Computed values

| Formula | Space group | Case | Method | Remark | Result | lab value |
|---|---|---|---|---|---|---|
| Ca1 O6 Pb1 Zr2 | Cmmm | - | DFT-r2SCAN | doubtful | me* 0.67 m_0 | - |
| Mo1 W2 Zr1 | P2/m | [001]–[010] shear strain: +1.5% | EAM (force field) | - | energy relative to the unstrained structure 1.313 meV atom⁻¹; τ 1.650 GPa | - |
| rock-salt VC | Fm-3m | - | DFT-PBE | - | bulk modulus K 309 GPa | - |
| Al1 Cu1 | Pmmn | - | DFT-r2SCAN | - | cell volume per atom 13.2 A^3/atom | Al1 Cu1 (C2/m): volume 14.03 Å³/atom (diffraction) |
| alpha-tin(II) selenide | - | - | DFT-r2SCAN | - | calculated minimum vertical band gap 0.991 eV | smallest direct gap 1.05 eV (orthorhombic layered Pmcn, 300 K, polarised white-light reflection/transmission) |
| Ag1 In2 | I4/mmm | at a pressure of 1.5 GPa | DFT-r2SCAN | - | density of states N(E) averaged over approximately EF ± 0.2 eV 0.403 states/eV per atom; Fermi velocity averaged over the Fermi surface 12.06 10⁵ m/s | - |
| Ge3 O8 Ti1 | P-43m | - | PBE0 | - | calculated energy gap 2.96 eV | - |
| lutetium tantalate | P-4m2 | - | DFT-PBE | doubtful: it includes the strain energy of another functional's geometry | formation energy per atom -3.06 eV atom⁻¹ | - |
| Cu1 K1 S4 Y2 | Cmcm | - | DFT-HSE06 | - | calculated minimum vertical band gap 2.031 eV | - |
| C1 Ge8 Si1 | Imm2 | - | GFN1-xTB (tight binding) | - | density of states N(E) averaged over approximately EF ± 0.2 eV 0.057 states/eV per atom | - |
| Ga3 In1 Se4 | P3m1 | - | PET-OMat-S+D3(BJ) (machine-learned potential) | - | bulk modulus K 30 GPa | - |
| NaMnO2 | P-1 | - | DFT-HSE06 | - | calculated energy gap 3.89 eV | - |
| chalcopyrite CuBSe2 | I-42d | - | DFT-PBEsol | - | calculated minimum vertical band gap 1.356 eV | - |
| Ga1 In1 N2 | P-4m2 | +2% [110] uniaxial strain | PBE+D4 | - | energy relative to the unstrained structure 1.830 meV atom⁻¹; uniaxial stress (tension positive) 2.358 GPa | - |
| Co2 Si2 Ti1 V1 | P21/m | +2% (001) biaxial strain, out-of-plane dimension fixed | DFT (LDA) | - | mean nearest-neighbour distance 2.351 Å; shortest Co nearest-neighbour distance 2.245 Å; longest Co–X distance (X = first-shell neighbor) 2.315 Å | - |
| Cu2 Ga1 In1 O4 | P-3m1 | - | DFT-r2SCAN | - | me* 0.47 m_0 | - |
| Pb3MgNb2O9 | P-3m1 | - | BLYP | without LO-TO splitting | maximum zone-center phonon frequency (no LO-TO splitting) 770 cm-1 | - |
| C2 Ge2 Si3 Sn1 | Pmm2 | - | DFT-PBEsol | - | cell volume per atom 16.3 A^3/atom | - |
| Co4 Fe5 Pd1 | P4/mmm | +0.5% biaxial strain parallel to (001) | DFT-PBEsol | - | magnetization M 2.11 Bohr magnetons per atom | - |
| Ga3Al3N4As2 | Pmm2 | +2% uniaxial strain along [010], other dimensions held | DFT (LDA) | - | density of states N(E) averaged over approximately EF ± 0.4 eV 0.115 states/eV per atom | - |
| Co1 Cu1 Pt2 | P2/m | - | DFT-PBEsol | - | calculated energy gap 0.00 eV | - |
| Ge1 O8 Si3 | P321 | P321 site ordering, fraction of unlike pairs = 12% | SevenNet-l3i5 (machine-learned potential) | - | formation energy per atom -2.49 eV atom⁻¹ | - |
| PbGe2Se3 | P-3m1 | +1.6% biaxial strain in the (0001) plane | DFT-PBE | - | cell length a 4.188 Å; unit-cell edge length c 10.06 Å; volumetric mass density 6.402 g/cm^3; mean nearest-neighbour distance 2.911 Å; shortest Se nearest-neighbour distance 2.875 Å; longest Se–X distance (X = first-shell neighbor) 3.083 Å | - |
| As1 In3 P1 Sb1 | Cm | - | DFT-PBEsol | - | formation energy per atom -0.13 eV atom⁻¹ | - |
| Cu6 S5 Te1 | P3m1 | - | DFT-PBE | - | cell volume per atom 19.0 A^3/atom | - |
| Pt1 S2 Se2 Zr1 | - | two-dimensional crystal, both in-plane lattice constants changed by +1.5% | PET-OMat-S (machine-learned potential) | - | minimum optical phonon frequency ω_min at the Γ point (imaginary modes negative) 44.82 cm-1 | - |
| L12 LaPd3 | Pm-3m | - | DFT-r2SCAN | doubtful | density of states N(E) averaged over approximately EF ± 0.2 eV 0.233 states/eV per atom | - |
| MnCoP | Pnma | - | DFT (LDA) | - | magnetization M 0.91 Bohr magnetons per atom | saturation moment per atom 1 μB (approximate) |
| hafnium orthosilicate | P63mc | - | HSE06@PBE | - | calculated minimum vertical band gap 6.396 eV | - |
| cadmium(II) chloride | Pnnm | - | DFT-r2SCAN | - | calculated energy gap 3.32 eV | CdCl2 (phase not stated): band gap 6.7 eV (35 K, approximate, onset of interband transition above exciton peak, reflectance) |
| Cd2 Mg1 Te3 | Cmc21 | - | DFT-PBEsol | - | cell volume per atom 33.9 A^3/atom | - |
| Cd2SeTe | P3m1 | -3% uniaxial strain along [1-100] | TPSS | - | calculated minimum vertical band gap 0.360 eV | - |